Calculated properties

tetragonal MgPt₂Ga in I4/mmm, No. 139; r2SCAN; unit-cell edge length a 4.056 angstrom; lattice constant c 7.261 angstrom; ρ_calc 13.46 g/cm3; mean NN distance 2.722 angstrom
monoclinic Ag₂PbO₂ in C2/c, No. 15, (010)-plane biaxial strain: -1.2%; r2SCAN; unit-cell edge length a 8.564 angstrom; b-axis lattice constant 9.071 angstrom; lattice constant c 6.012 angstrom; ρ_calc 8.600 g/cm3; mean NN distance 2.116 angstrom; minimum first-shell distance around Ag 2.084 angstrom; vs observed: Ag2PbO2 (C2/c): b = 8.704 Å (crystal structure refinement, on the paper's own axes)
C54 TiGe2 in Fddd; r2SCAN; unit-cell edge length a 5.031 angstrom; b-axis lattice constant 8.617 angstrom; lattice constant c 8.755 angstrom; ρ_calc 6.760 g/cm3; mean NN distance 2.622 angstrom; vs observed: a = 8.611, b = 5.031, c = 8.789 Å (powder XRD, on the paper's own axes), density 6.69 g/cm³ (TiSi2 type, X-ray)
orthorhombic SrMgPdGe₂ in F222, No. 22; r2SCAN; unit-cell edge length a 6.102 angstrom; b-axis lattice constant 6.106 angstrom; lattice constant c 11.17 angstrom; ρ_calc 5.805 g/cm3; mean NN distance 2.723 angstrom; mean interatomic distance between germanium and its 5 nearest neighbouring atoms 2.621 angstrom
rhombohedral InTe in R-3m, No. 166, (0001)-plane biaxial strain: -0.8%; r²SCAN+D3(BJ); unit-cell edge length a 4.290 angstrom; lattice constant c 26.90 angstrom; ρ_calc 5.634 g/cm3; mean NN distance 2.809 angstrom; minimum first-shell distance around Te 2.842 angstrom; maximum distance from Te to its first-shell neighbors 2.842 angstrom; vs observed: unstrained InTe (I4/mcm): density 6.29 g/cm³ (298 K)
L1₁-ordered PtCu, external pressure of 3 GPa; r2SCAN; unit-cell edge length a 2.705 angstrom; lattice constant c 12.72 angstrom; ρ_calc 15.99 g/cm3; mean NN distance 2.633 angstrom; minimum first-shell distance around Pt 2.633 angstrom; maximum distance from Pt to its first-shell neighbors 2.705 angstrom; vs observed: PtCu (hongshiite, R-3m) at ambient pressure: density 15.63 g/cm³; PtCu (L1_1 (rhombohedral, ordered), R-3m) at ambient pressure: a = 2.7, c = 12.9 Å
CsMg4PAs2 in P4/mmm, at 3 GPa; r2SCAN; unit-cell edge length a 4.348 angstrom; lattice constant c 10.26 angstrom; ρ_calc 3.518 g/cm3; mean NN distance 2.730 angstrom; minimum first-shell distance around Cs 3.767 angstrom; maximum distance from Cs to its first-shell neighbors 4.348 angstrom
tetragonal ZnCN₂ in I-42d, No. 122; PBEsol; unit-cell edge length a 8.786 angstrom; lattice constant c 5.395 angstrom; ρ_calc 3.363 g/cm3; mean NN distance 1.414 angstrom; vs observed: a = 8.805, c = 5.433 Å (293 K, diffraction)